Computed values

Calculations on the (100) surface of orthorhombic IrPtGe$_{2}$ (iridium platinum germanide) (space group Pmn2$_{1}$) (slab thickness = 5.5 Å) with rev-vdW-DF2 yield a density of states within about 0.4 eV of the Fermi level of 0.459 states/eV per atom. With HSE06@PBE, we obtain for the trigonal Ga$_{2}$AlP$_{2}$As (11$\bar{2}$0) surface (space group P3m1) (slab thickness = 7.8 Å) an electron affinity of 3.9 eV. Calculations on the neutral point defect $\mathrm{V_{Ag}}$ in hexagonal BaAgAs (barium silver arsenide) (space group P6$_{3}$/mmc) (24-atom supercell, elemental reference states) with DFT (PBEsol) yield a defect formation energy of 0.6 eV. With vdW-DF2, we obtain for a (110) film of NiAg intermetallic (thickness of about 8 Å, with substitution of the outermost Ag by Cu) a net moment of 0.2 μB/atom. With DFT (r2SCAN), we obtain for the point defect $\mathrm{Al_{Zn}}$ in trigonal ordered Cd$_{0.5}$Zn$_{0.5}$S (space group P3m1) (1 of 9 replaced) a calculated widest gap near the Fermi level of 1.827 eV and a calculated gap between filled and empty levels of 0.000 eV. When InSe (gamma, layered, R3m) is measured, the optical gap is 1.48 eV (few layers, 5 layers, 300 K, photoluminescence). With DFT (LDA), we obtain for a sheet of monoclinic InSe (1-layer-thick film) a calculated band gap of 1.6 eV. Calculations on the point defect $\mathrm{Pb_{Ga}}$ in rhombohedral InGaO$_{3}$ (indium gallium oxide) (space group R32) (1 of 8 replaced) with DFT (PBEsol) yield a lattice constant a of 5.341 Å, a lattice constant c of 14.04 Å, a mean distance from the doped site to its 6 nearest neighbours of 2.269 Å and a change in volume per atom of 3.104 %. Calculations on orthorhombic ZrTi$_{3}$S$_{6}$O$_{2}$ (space group Amm2) with PBE+U yield a volume of 19 Å³/atom.